B₃P₂Sb in No. 156, (0001) plane strained biaxially by +1.5%, remaining dimensions unchanged by r²SCAN → energy relative to the unstrained structure 6.743 meV per atom, direction-averaged in-plane stress σ_ip (positive for tension) 5.194 GPa
intermetallic NbNiSn in No. 216 by r²SCAN (remark: without LO-TO splitting) → highest optical phonon frequency at Γ 219 cm^-1
intermetallic Ti₂MoAl₅ in No. 47 by HSE06 → bulk modulus B 132 GPa
tin dioxide (SnO₂) in No. 62 by HSE06 → ΔE_f -1.50 eV atom⁻¹; vs experiment: SnO2 (rutile, P42/mnm): formation enthalpy -138.8 kcal/mol
iron monosilicide (FeSi) in No. 194 by r2SCAN+SOC → net magnetic moment μ 1.02 μB/atom; vs experiment: FeSi (phase not stated): saturation moment per atom 0.1 μB (5 K, disordered alloy, per Fe atom, magnetisation measurements)
scandium aluminate (ScAlO₃) in No. 167 by PBEsol → electron effective mass m* 2.07 mₑ
sodium iron lead oxide (NaFePb₂O₆) in No. 146 by HSE06 → theoretical energy band gap 1.00 eV
scandium indium bismuth oxide (ScInBiO₂) in No. 107 by r²SCAN → electronic DOS in a window of about ±0.4 eV centered on the Fermi energy 0.194 states/eV per atom, highest zone-center phonon frequency of the computed cell 681.6 cm^-1
CsRbPdF4 in Pmmm by HSE06 → theoretical min. direct gap 4.074 eV
ordered In₀.₅Ga₀.₅S₀.₅Se₀.₅ in No. 8 by r2SCAN+D3(BJ) → volume 23.8 Å³/atom
RbGaSbH in No. 156 by PBEsol → C13 13.67 GPa, C33 30.18 GPa, C44 15.80 GPa, VRH Poisson's ratio 0.237, longitudinal wave velocity of the polycrystalline aggregate 3.353 km/s, polycrystalline transverse sound velocity 1.967 km/s
tantalum manganese sulfide (TaMnS₄) in No. 10 by r2SCAN+rVV10 → electronic DOS in a window of about ±0.4 eV centered on the Fermi energy 0.332 states/eV per atom, spin polarization near the Fermi level 50.76 %, highest zone-center phonon frequency of the computed cell 374.9 cm^-1, maximum site-projected spin moment 3.639 μB
barium hexafluorosilicate (BaSiF₆) in No. 225 by LDA → volume 18.6 Å³/atom; vs experiment: BaSiF6 (R-3m): volume 13.08 Å³/atom (diffraction)
V2Ni in Fmmm by HSE06 → theoretical energy band gap 0.00 eV
CuZn2Ge in P63/mmc by OFR2 → ΔE_f 0.14 eV atom⁻¹
Pd2Cu2InSn in I4mm by PBEsol → bulk modulus B 128 GPa
Ca₄H₆BrCl in No. 12, -0.75% (010) biaxial strain by DD-RSH-CAM → theoretical energy band gap 3.41 eV
ordered Ga₀.₂₅Al₀.₇₅P₀.₇₅Sb₀.₂₅ in No. 156 by rev-vdW-DF2 → bulk modulus B 69 GPa
cobalt zinc germanide (Co₂ZnGe₂) in No. 164 by PBEsol → lowest zone-center optical phonon frequency (negative if imaginary) 135.4 cm^-1
D019 Fe₃Sn in No. 194, +0.5% strain applied along the [11̄00] axis by HSE06 → net magnetic moment μ 2.18 μB/atom; vs experiment: unstrained Fe3Sn (P63/mmc): saturation moment per atom 1.7 μB (single crystal, 2 K, SQUID magnetometry)
NbCu2Zn3 in P4/mmm by PBEsol (remark: without LO-TO splitting) → highest optical phonon frequency at Γ 233 cm^-1
Li2MgCdAs2 in P-4m2 by PBEsol → electron effective mass m* 0.08 mₑ
ordered K₀.₅Na₀.₅TaO₃ in No. 225 by MACE-MPA-0+D3(BJ) (machine-learned potential) (remark: without LO-TO splitting) → highest optical phonon frequency at Γ 938 cm^-1
ZnAlBO4 in I-4 by HSE06+BSE → E_b^exc of the direct-exciton ground state 0.589 eV, first bright exciton energy E_X 5.804 eV, index of refraction at 589 nm (excitons included) 1.777
SrCa2Sb2 in P-3m1 by PBEsol → ΔE_f -1.04 eV atom⁻¹
calcium lanthanum niobium oxide (Ca₂LaNbO₆) in No. 146 by mBJ → theoretical min. direct gap 4.594 eV
InGa3P3Sb in Pm, +2.25% shear strain between [010] and [100] by MACE-MPA-0 (machine-learned potential) (remark: without LO-TO splitting) → highest optical phonon frequency at Γ 327 cm^-1
Cu3SnTe4 in I-42m by HSE06 → ΔE_f -0.23 eV atom⁻¹
FrScTe2 in P63/mmc by MS0 → ΔE_f -1.33 eV atom⁻¹
intermetallic Mo₃Ag in No. 10 by r2SCAN+SOC → ΔE_f 0.40 eV atom⁻¹
GeSi₂ in No. 119, -2% (001) biaxial strain by PBEsol (remark: without LO-TO splitting) → highest optical phonon frequency at Γ 491 cm^-1
scandium palladium magnesium silicide (Sc₃Pd₂Mg₃Si) in No. 189 by PET-OMAD-S (machine-learned potential) (remark: doubtful: it relaxed to a cell whose proportions differ from the given one's by over 8%) → lowest zone-center optical phonon frequency (negative if imaginary) 85.76 cm^-1